DFT results

* LiCuP2O6 (space group C2/c): r²SCAN ΔEf -2.06 eV per atom
* B2O3 (space group I213): GGA-PBE cell volume per atom 16.4 Å³/atom; vs experimental value: B2O3 (P3121): volume 9.05 Å³/atom (diffraction)
* lithium thallium oxide LiTlO2 (space group I-42d, tetragonal): a search for the first decomposition (r2SCAN), in part estimated by learned potentials (remark: the crystal is unstable) O2 release energy 1.49 eV per molecule
* lithium aluminum silicide Li12Al2Si3 (space group R-3m, rhombohedral): GGA-PBE calculated density 1.44 g cm⁻³, energy relative to competing phases 22 meV atom⁻¹, cohesive energy 2.56 eV per atom, D(EF) 0.23 per eV per atom
* intermetallic TiPtGa (space group P6_3/mmc, hexagonal), treated as non-magnetic: r²SCAN ΔEf -0.88 eV per atom
* intermetallic LiTiPdGa (space group F-43m, cubic): HSE06 net magnetic moment μ 0.00 μ_B/atom
* NaLiBe2N2 (space group Aea2): r2SCAN+rVV10 cell volume per atom 10.7 Å³/atom
* Ni(CN)2 (space group Fmm2, orthorhombic): r²SCAN net magnetic moment μ 0.00 μ_B/atom
* (CH5N)(S6)2 (space group P1, triclinic): HSE06 calculated energy band gap 2.77 eV
* nickel beryllium carbide Ni2Be12C3 (space group I4/mmm, tetragonal): r²SCAN incompressibility 183 GPa
* BaFeAlSe4 (space group P-1): r2SCAN+rVV10 net magnetic moment μ 0.00 μ_B/atom
* CuSO4 (space group Cmcm, orthorhombic): r2SCAN+rVV10 cell volume per atom 10.8 Å³/atom; vs experimental value: CuSO4 (Pnma): volume 11.27 Å³/atom (100 K, diffraction)
* Mg2SiS4 (space group I-4): r²SCAN calculated energy band gap 3.41 eV
* BaCa(CO3)2 (space group P6_3/m, hexagonal): r²SCAN net magnetic moment μ 0.00 μ_B/atom
* H7P3O5Cl2 (space group P1): r2SCAN+D4 cell volume per atom 14.0 Å³/atom
* intermetallic Hf6CoBe2 (space group Immm, orthorhombic): r²SCAN net magnetic moment μ 0.00 μ_B/atom